Computed values

We ran GW (G0W0 from PBEsol) on GaAl3O6 [Cm] and found that its theoretical band gap is 5.62 eV. In the lab, GaAl3O6 (alloy, R-3c) shows a band gap of 7.88 eV (film, XPS energy-loss onset).
We ran DFT (PBEsol) on a two-dimensional structure of GaTe (gallium monotelluride) (in-plane ε$_{xx}$ = ε$_{yy}$ = +0.75%) and found that its lowest optical phonon at the zone centre (negative if imaginary) is 43.12 cm⁻¹.
When Cd2MnZnTe4 [Cm] is calculated with SevenNet-0+D3(BJ) (machine-learned potential), the shear modulus (Hill average) is 8.85 GPa, the Young's modulus (Hill average) is 24.78 GPa, the Poisson's ratio (Hill average) is 0.400, the longitudinal speed of sound in a polycrystal is 3.085 km/s, the transverse speed of sound in a polycrystal is 1.257 km/s and the elastic Debye temperature is 133.8 K.
We ran PET-OMAD-S (machine-learned potential) on thallium aluminum antimonide (TlAlSb$_{2}$) [P$\bar{4}$m2] (remark: without LO-TO splitting) and found that its top optical phonon is 292 cm-1.
We ran GW (G0W0 from PBE) on GeSnO$_{4}$ [Cmmm] and found that its theoretical smallest direct gap is 2.641 eV.
We ran DFT (PBE) on VWSe$_{2}$Te$_{2}$ [P$\bar{6}$m2] and found that its largest spin moment on one atom is 1.126 μB.
When gallium scandium oxide (Ga$_{3}$ScO$_{6}$) [R3] is calculated with DFT (r2SCAN), the lowest optical phonon at the zone centre (negative if imaginary) is 165.0 cm⁻¹.
We ran DFT (PBE) on CoNi$_{2}$GeAl$_{2}$ [P4mm] (-2.4% axial strain in the [110] direction) and found that its volume is 12.1 Å³/atom.
We ran PET-MAD-S 1.6 (machine-learned potential) on In$_{2}$GaP$_{2}$As [P3m1] (lattice fixed to that of In$_{2}$GaP$_{2}$Sb) and found that its elastic constant C44 is 29.01 GPa, its Poisson's ratio (Hill average) is 0.224, its longitudinal speed of sound in a polycrystal is 4.485 km/s, its transverse speed of sound in a polycrystal is 2.674 km/s and its elastic Debye temperature is 294.9 K.
We ran DFT (PBEsol) on AgTaO$_{3}$ (silver tantalate) [R$\bar{3}$c] (-0.75% axial strain in the [0001] direction) and found that its theoretical smallest direct gap is 1.838 eV.
When SnSSe [C2] (C2 order) is calculated with MACE-MPA-0 (machine-learned potential), the energy of formation is -0.32 eV/atom.
When YAlO3 [R32] (-1.2% uniaxial strain along [1-100]) is calculated with DFT (r2SCAN) (remark: without LO-TO splitting), the top optical phonon is 720 cm-1.
When CdZn3Se4 [P3m1] is calculated with hybrid DFT (HSE06), the theoretical smallest direct gap is 2.022 eV. In experiments on CdZn3Se4 (alloy, F-43m), the band gap is 2.46 eV (film, 15 K, photoluminescence).
We ran PET-MAD-S 1.6 (machine-learned potential) on Cd3TeO6 [P21/c] and found that its volume is 12.5 Å³/atom.
When MoGe$_{2}$ (molybdenum digermanide) [Pnma] is calculated with SevenNet-0 (machine-learned potential), the volume is 16.1 Å³/atom. Experimentally, it has a volume of 15.65 Å³/atom (diffraction).
When cesium gold thallium iodide (Cs$_{2}$AuTlI$_{6}$) [P4/mmm] is calculated with DFT (PBE), the volume is 45.4 Å³/atom.
When TiO$_{2}$ (titanium(IV) oxide) [P3$_{2}$21] (+2.4% isotropic strain within the (0001) plane) is calculated with DFT (PBE) (remark: doubtful), the hole mass (harmonic mean over directions) is 1.594 m_e. In the lab, unstrained TiO2 (anatase, I41/amd) shows a hole mass of 0.8 m_e (298 K).
When iridium germanide (IrGe) [Pnma] (-1% isotropic strain within the (001) plane) is calculated with DFT (r2SCAN), the lattice constant a is 5.514 Å, the lattice constant b is 3.559 Å, the lattice constant c is 6.340 Å, the density is 14.14 g/cm³, the mean distance to the nearest neighbour is 2.482 Å and the shortest distance from Ir to its first shell of neighbours is 2.482 Å. As measured, IrGe (Pnma) has a = 5.611, b = 3.49, c = 6.281 Å (diffraction, on the paper's own axes).
We ran DFT (LDA) on indium aluminum sulfide (InAlS$_{3}$) [Cm] (remark: doubtful) and found that its mean electron mass is 0.40 m_e.
When CoCuRh₄O₈ [F4̄3m, No. 216] (uniaxial [001] strain of -2.25%) is calculated with DFT (PBEsol), the largest spin moment on one atom is 2.383 μB, the energy relative to the unstrained cell is 1.741 meV/atom and the uniaxial stress, positive in tension is -2.265 GPa.
We ran DFT (PBE) on lanthanum bismuth aluminum oxide (LaBiAl$_{2}$O$_{6}$) [I$\bar{4}$2m] and found that its volume is 11.1 Å³/atom.
When hafnium cobalt nickel silicide (HfCo$_{2}$NiSi$_{4}$) [Pm] (lattice fixed to that of HfCo$_{2}$PdSi$_{4}$) is calculated with DFT (PBE), the mean distance to the nearest neighbour is 2.379 Å and the mean distance from the Ni site to its 13 nearest neighbours is 2.830 Å.
We ran DFT (LDA) on Ta2O5 [Cmmm] (-1.6% biaxial strain in the (001) plane) and found that its hole mass (harmonic mean over directions) is 2.060 m_e, its energy relative to the unstrained cell is 14.99 meV/atom and its mean in-plane stress, positive in tension is -11.04 GPa.
When HfFe$_{3}$ intermetallic [R$\bar{3}$m] is calculated with DFT (LDA), the theoretical band gap is 0.00 eV.
When gallium aluminum oxide (GaAlO$_{3}$) [Cm] (+4.5% axial strain in the [100] direction) is calculated with DFT (PBE), the volume is 10.5 Å³/atom.
We ran AM05 on Zn$_{4}$S$_{3}$Se [P3m1] (+1.5% isotropic strain within the (0001) plane) and found that its energy relative to the unstrained cell is 4.032 meV/atom and its mean in-plane stress, positive in tension is 1.944 GPa.
We ran SevenNet-0 (machine-learned potential) on CdZnSSe [Pmm2] and found that its volume is 24.8 Å³/atom.
When cobalt platinum palladium silicide (CoPt$_{4}$Pd$_{3}$Si$_{8}$) [Pm] is calculated with SCAN, the density of states within about 0.4 eV of the Fermi level is 0.240 states/eV per atom.
When Sn2Si3CGe4 [R3m] is calculated with DFT (r2SCAN) (remark: doubtful: it includes the strain energy of another functional's geometry), the energy of formation is 0.37 eV/atom.
We ran GFN1-xTB (tight binding) on SiGe [R$\bar{3}$m] (+0.5% isotropic strain within the (0001) plane) and found that its theoretical smallest direct gap is 0.899 eV.
When PdAg$_{2}$Cu$_{3}$Sn$_{2}$ intermetallic [Pm] (-1.6% axial strain in the [100] direction) is calculated with DFT (LDA) (remark: doubtful), the energy relative to the unstrained cell is 1.025 meV/atom.
We ran WC on AsTe$_{2}$I [Pmma] and found that its volume is 31.5 Å³/atom.